Computed values

Compound & Space group & Case & Method & Remark & Result & expt. \\
\hline
trigonal HfZr$_{2}$Se$_{6}$ & No. 163 & - & HSE06+D3 & - & density 5.968 g/cm³; mean distance to the nearest neighbour 2.666 Å; lattice constant a 6.514 Å; lattice constant c 12.64 Å & - \\
trigonal SrGaSiH & No. 156 & under biaxial strain of -1.2% in the (10-10) plane & DFT-HSE06 & without LO-TO splitting & top optical phonon 1167 cm-1 & - \\
rhombohedral Sc$_{8}$ZrN$_{6}$ & No. 148 & at a pressure of 1.5 GPa & DFT-HSE06 & - & volume 14.0 Å³/atom & - \\
B-vanadium pentoxide & - & - & DFT-r2SCAN & - & calculated smallest direct gap 1.713 eV & V2O5 (Pmmn): smallest direct gap 2.3 eV (powder, diffuse reflectance) \\
orthorhombic Ir$_{3}$RuO$_{8}$ & No. 71 & +1% uniaxial deformation along [100] & DFT-r2SCAN & - & calculated band gap 0.00 eV & - \\
hexagonal zinc telluride & No. 186 & under biaxial strain of -1.5% in the (11-20) plane & DFT-r2SCAN & - & calculated band gap 1.86 eV & ZnTe (P63mc): band gap 2.3 eV (nanostructure, micro-photoluminescence of single nanowires at room temperature) \\
tetragonal MnGaGe & No. 129 & under biaxial strain of +1% in the (001) plane & DFT-r2SCAN & - & density of states within about 0.2 eV of the Fermi level 0.479 states/eV per atom; spin polarisation near the Fermi level 12.12 %; largest spin moment on one atom 2.820 μB & unstrained MnGaGe (Cu2Sb type, P4/nmm): ordered moment 1.66 μB (for Mn, M(I) site) \\
monoclinic RbAg$_{2}$AuS$_{2}$ & No. 15 & - & r²SCANh & - & calculated smallest direct gap 2.560 eV & - \\
orthorhombic ordered Ge$_{0.5}$Si$_{0.5}$O$_{2}$ & No. 65 & - & vdW-DF3-opt1 & - & volume 8.6 Å³/atom & - \\
tetragonal La$_{2}$HfRh$_{4}$Si$_{3}$ & No. 115 & - & BEEF-vdW & - & energy of formation -0.98 eV/atom & - \\
3R-gallium selenide & - & +0.8% uniaxial deformation along [1-100] & HSE06+D3 & - & calculated band gap 1.83 eV & unstrained GaSe (R3m): band gap 2.01 eV (295 K, photoluminescence peak) \\
stannite Cu2HgSiTe4 & I-42m & +2% uniaxial strain along [100] & PET-MAD-S 1.6 (machine-learned potential) & - & energy relative to the unstrained cell 1.271 meV/atom; uniaxial stress, positive in tension 0.739 GPa & - \\
tetragonal Ba$_{2}$Pt$_{3}$AuSn$_{4}$ & No. 115 & - & PET-OMat-S (machine-learned potential) & - & volume 25.4 Å³/atom & - \\
SnV2S5Te & P3m1 & on the lattice of SnMo2S5Te & DFT (LDA) & - & density of states within about 0.2 eV of the Fermi level 0.542 states/eV per atom; spin polarisation near the Fermi level -37.70 %; largest spin moment on one atom 0.553 μB & - \\
tetragonal SrPdPb$_{3}$ & No. 107 & - & DFT-PBEsol & - & lowest optical phonon at the zone centre (negative if imaginary) 35.08 cm⁻¹ & - \\
tetragonal RbLiZnTe$_{2}$ & No. 119 & - & PET-OMAD-S (machine-learned potential) & - & bulk modulus 23 GPa & - \\
tetragonal Pb$_{3}$HgTe$_{4}$ & No. 123 & at a pressure of 2 GPa & rMS-RPBEl & doubtful & refractive index at 589 nm 4.298; extinction coefficient at 589 nm 4.665 & - \\
Zr3Pd & Pm-3n & - & DFT-PBEsol & - & lowest optical phonon at the zone centre (negative if imaginary) 97.17 cm⁻¹ & - \\
B2 MnNi & Pm-3m & - & DFT-HSE06 & - & net moment 0.09 μB/atom & - \\
tetragonal Sc$_{3}$O$_{4}$Br & No. 123 & - & MACE-MPA-0 (machine-learned potential) & doubtful: the cell is unstable against strain in DFT & elastic constant C11 217.2 GPa; elastic constant C12 78.65 GPa; elastic constant C13 -0.74 GPa; elastic constant C33 86.73 GPa; elastic constant C44 -18.79 GPa & - \\
hexagonal YZn$_{2}$Ga$_{6}$ & No. 191 & lattice fixed to that of YAl$_{2}$Ga$_{6}$ & DFT-PBEsol & - & mean distance to the nearest neighbour 2.681 Å; mean distance from the Zn site to its 14 nearest neighbours 3.014 Å & - \\
tetragonal Re$_{2}$Co$_{2}$Pd$_{2}$GaAl & No. 115 & - & r²SCAN+rVV10 & - & density of states within about 0.2 eV of the Fermi level 0.537 states/eV per atom; spin polarisation near the Fermi level -5.89 %; largest spin moment on one atom 1.532 μB & - \\
monoclinic Mg$_{2}$PbZnTe$_{4}$ & No. 6 & - & DFT-HSE06 & - & calculated band gap 1.29 eV & - \\
tetragonal V$_{3}$Ir$_{2}$ & No. 123 & - & PET-OMat-S (machine-learned potential) & - & volume 13.8 Å³/atom & - \\
trigonal SrBi$_{2}$O$_{6}$ & No. 162 & +2% uniaxial deformation along [11-20] & GW (G₀W₀@r²SCAN) & - & onset of strong absorption (10 per μm) 3.626 eV; reflectance at 589 nm 12.05 %; refractive index at 589 nm 2.064; extinction coefficient at 589 nm 0.000; refractive index at 193 nm 2.066; extinction coefficient at 193 nm 0.575 & - \\
monoclinic Ti$_{3}$B$_{2}$O & No. 12 & - & DFT-r2SCAN & - & volume 10.8 Å³/atom & - \\
tetragonal Cd$_{2}$ZnSe$_{2}$Te & No. 119 & - & DFT-r2SCAN & - & bulk modulus 51 GPa & - \\
tetragonal Sn$_{8}$GePb$_{7}$ & No. 81 & under biaxial strain of -1.6% in the (110) plane & WC & - & calculated band gap 0.00 eV & - \\
Nd3FeSn & Pm-3m & - & DFT-r2SCAN & doubtful & energy of formation 0.00 eV/atom & - \\
GeSb & Pmna & - & r²SCAN+SOC & - & calculated band gap 0.00 eV & - \\
orthorhombic Li$_{7}$Cu & No. 69 & - & DFT-r2SCAN & - & calculated band gap 0.00 eV & - \\
monoclinic BaAu$_{2}$SiS$_{3}$Se & No. 5 & ordered, space group C2, 40% unlike pairs & DFT-r2SCAN & - & volume 25.5 Å³/atom & - \\